Simulation summary

WMo₂Se₂S₄ [#156]
functional: HSE06+D3
calculated smallest valence-to-conduction band separation at the same k-point: 1.20 eV
calculated band gap including spin-orbit coupling: 0.95 eV
theoretical density: 7.01 g/cm^3
formation energy ΔEcp relative to the most competing phases: 37 meV/atom

CsK2Ag3P2 [R-3m]
functional: HSE06
calculated smallest valence-to-conduction band separation at the same k-point: 1.61 eV
calculated band gap including spin-orbit coupling: 1.58 eV

GeMoN₂S [#156]
functional: HSE06
calculated smallest valence-to-conduction band separation at the same k-point: 2.33 eV
calculated band gap including spin-orbit coupling: 1.93 eV
theoretical density: 5.16 g/cm^3
formation energy ΔEcp relative to the most competing phases: -6 meV/atom

Al₂SiO₅ [#141]
functional: HSE06
calculated smallest valence-to-conduction band separation at the same k-point: 7.60 eV
experimental value: Al2SiO5 (Pnma): band gap 9.1 eV (single crystal, XPS valence edge plus core-level electron energy loss onset)

Ge2Si4As [P-3m1]
functional: HSE06
calculated smallest valence-to-conduction band separation at the same k-point: 1.14 eV

(SF₃)(BF₄) [#198]
functional: HSE06
calculated smallest valence-to-conduction band separation at the same k-point: 7.69 eV

PtGeS [#198]
functional: r²SCAN
calculated smallest valence-to-conduction band separation at the same k-point: 1.55 eV

Cu4CdZnO8 [P2/c]
functional: HSE06
calculated smallest valence-to-conduction band separation at the same k-point: 1.81 eV